Computed values

CdAs2 (Pna21) was studied in DFT-HSE06, where its calculated direct band gap equals 1.619 eV.
Within BEEF-vdW, FrBe2BO3F2 (R32) (-2% biaxial strain in the (0001) plane) is found to have a mean atomic volume of 14.5 Å³/atom.
SrNiSi (P4/nmm) (+1% biaxial strain in the (001) plane) was studied in WC, where its DOS within ~0.2 eV of EF equals 0.638 states/eV per atom.
Within DFT-r2SCAN, Mg3HgSe3Te (P3m1) (+1.2% (11-20) biaxial strain) (remark: without LO-TO splitting) is found to have a maximum zone-center phonon frequency (no LO-TO splitting) of 291 cm-1.
Within DFT-PBEsol, Nb5W (C2/m) is found to have a mean atomic volume of 17.1 Å³/atom.
Within MACE-MPA-0 (machine-learned potential), Cd6Te5Se (Cm) (+1.5% (010) biaxial strain) is found to have a lowest zone-centre optic mode frequency (negative when imaginary) of 26.37 cm-1.
Within DFT-PBEsol, HgZn5S4Te2 (R3) (remark: doubtful) is found to have a ⟨ε∞⟩ of 7.809 and a static refractive index n(0) averaged over directions of 2.795.
Within DFT-r2SCAN, SnHgAg2Se4 (I-42m) is found to have a lowest zone-centre optic mode frequency (negative when imaginary) of 17.73 cm-1.
Within r2SCAN+D3(BJ)-ATM, InAgS2 (Pmn21) is found to have a DOS within ~0.2 eV of EF of 0.039 states/eV per atom.
rutile CrO2 (P42/mnm) was studied in PBEsol+DMFT (remark: not the ground state), where its largest paramagnetic-state d-shell local moment at long times equals 1.902 μ_B and its max. d-shell μ_inst equals 2.347 μ_B.
Within DFT-PBEsol, CrMn2Ni (P4/mmm) (-0.75% uniaxial strain along [100]) (remark: doubtful) is found to have a DOS within ~0.2 eV of EF of 0.910 states/eV per atom, a Fermi velocity averaged over the Fermi surface of 2.059 10⁵ m/s, a spin polarisation of the electronic states near the Fermi level of -49.92 %, a maximum spin magnetic moment on a single atom of 2.458 μ_B, an E_strained − E_unstrained of 0.185 meV/atom and a uniaxial stress (+ tensile, − compressive) of -0.748 GPa.
RhBaGe3 (I4mm) was studied in DFT-HSE06, where its DOS within ~0.2 eV of EF equals 0.316 states/eV per atom.
Within DFT-PBEsol, InLuSe2 (R-3m) (remark: doubtful) is found to have a ⟨ε∞⟩ of 10.27, a κl,avg (300 K) of 1.278 W/(m·K), an in-plane (⊥ c) lattice thermal conductivity at 300 K of 1.421 W/(m·K), a κph ∥ c at 300 K of 0.993 W/(m·K), an average lattice thermal conductivity of the isotopically pure crystal at 300 K of 1.292 W/(m·K) and a static refractive index n(0) averaged over directions of 3.205.
Within DFT-r2SCAN, In3MgO (Pm-3m) (same cell size and shape as MgY3O) is found to have a DOS within ~0.2 eV of EF of 0.407 states/eV per atom.
Within DFT-r2SCAN, Al2In4NAs5 (Pm) is found to have a ρ_calc of 5.186 g/cm^3, a nearest-neighbor distance averaged over all atoms of 2.400 Å, a unit cell dimension a of 7.070 Å, a cell length b of 4.082 Å, a lattice constant c of 10.01 Å and a conventional-cell β of 90.36 deg.
Within MN15, Ga2Cu2Te3S (C2) is found to have a calculated energy gap of 2.90 eV.
Within DFT-r2SCAN, CuYTe2O8 (P-1) is found to have a bulk modulus B0 of 93 GPa.
Within DFT-PBEsol, In2Cu2Co (P3m1) is found to have a lowest zone-centre optic mode frequency (negative when imaginary) of 97.81 cm-1.
Within DFT-PBEsol, chalcopyrite BeSiAs2 (I-42d) is found to have a mean atomic volume of 18.8 Å³/atom.
Within rev-vdW-DF2, Pb3PtLa (I4mm) is found to have a DOS within ~0.2 eV of EF of 0.411 states/eV per atom.
AuBa2P (Fm-3m) was studied in DFT-PBEsol, where its harmonic mean of the directional hole effective masses equals 0.214 m_0, its G_Hill equals 25.10 GPa, its Hill-averaged Young's modulus equals 63.27 GPa, its single-crystal elastic constant C11 equals 84.19 GPa and its single-crystal elastic constant C12 equals 23.87 GPa.
Within PET-MAD-S 1.6 (machine-learned potential), Al4ZnMgO8 (R3m) (remark: without LO-TO splitting) is found to have a maximum zone-center phonon frequency (no LO-TO splitting) of 779 cm-1.
Cu3Au-type InNi3 (uniaxially strained by -1% along [110]) was studied in PBEsol+DMFT, where its calculated energy gap equals 0.00 eV. When unstrained InNi3 (P63/mmc) is measured, the band gap is 0 eV (a metal, no gap).
Within rVV10, Sb2BiPTe2Se4 (Cm) is found to have an ω_max(Γ) of the simulation cell of 308.0 cm-1.
Within r2SCAN+D3(BJ), C2HgN2S2 (C2/m) (at 0.5 gigapascals) (remark: without LO-TO splitting) is found to have a maximum zone-center phonon frequency (no LO-TO splitting) of 2143 cm-1. In the lab, C2HgN2S2 (C2/m) at ambient pressure shows a highest zone-centre phonon of 2112 cm⁻¹ (Raman spectroscopy).
PbRa2BaF8 (P4/mmm) was studied in PET-MAD-S 1.6 (machine-learned potential), where its shear sound speed (polycrystalline) equals 1.906 km/s and its Debye temperature ΘD from the average sound velocity equals 232.9 K.
Within r2SCAN+D3(BJ)-ATM+SOC, VW2HfC4 (I4/mmm) is found to have a DOS within ~0.2 eV of EF of 0.482 states/eV per atom.
Within DFT-r2SCAN, HfSiGe2O8 (Pmmm) is found to have a ΔEf of -2.40 eV/atom.
ordered Mg0.25Zn0.75O (P3m1) (uniaxially strained by +1.5% along [0001]) was studied in DFT-PBEsol, where its calculated energy gap equals 1.11 eV. Experiment gives Mg0.25Zn0.75O (alloy, wurtzite, P63mc) a band gap of 3.8 eV (film, 300 K, optical absorption).
sphalerite ZnSe was studied in AM05, where its mean atomic volume equals 22.6 Å³/atom. When it is measured, the volume is 22.55 Å³/atom (diffraction).
Cd2HgBeS4 (R3m) was studied in DFT-r2SCAN, where its lowest zone-centre optic mode frequency (negative when imaginary) equals 21.81 cm-1.
Mo3TiS2Se6 (P3m1) (-1.5% (0001) biaxial strain) was studied in r2SCAN+rVV10, where its DOS within ~0.4 eV of EF equals 0.129 states/eV per atom.